Computed values

Task: estimate the r2SCAN+rVV10 result for ZrSiSe in I4/mmm.
Answer: average volume per atom 18.5 Å3/atom
As measured, ZrSiSe (P4/nmm) has a volume of 18.30 Å³/atom (diffraction).

Task: estimate the r²SCAN result for TmV17B36 in P6/mmm.
Answer: average volume per atom 8.0 Å3/atom

Q: What does r²SCAN give for rhombohedral V2In2N in R-3m?
A: The average volume per atom is 16.0 Å3/atom.

Q: What does r²SCAN give for Mg2Ta2Mo3N8 in Cmcm?
A: The average volume per atom is 10.3 Å3/atom.

Task: estimate the HSE06 result for AgInZrF8 in C2/c.
Answer: average volume per atom 14.3 Å3/atom

Task: estimate the r²SCAN result for TlAgSe2 in Cmcm.
Answer: average volume per atom 27.6 Å3/atom
When TlAgSe2 (P-31m) is measured, the volume is 28.01 Å³/atom (diffraction).

Q: What does r2SCANh give for triclinic CaCu8Cd15In7BS32 in P1?
A: The average volume per atom is 22.8 Å3/atom.

Q: What does r2SCAN+rVV10 give for orthorhombic CuGeO3 in Pmma?
A: The average volume per atom is 11.7 Å3/atom.
In the lab, it shows a volume of 11.98 Å³/atom (diffraction).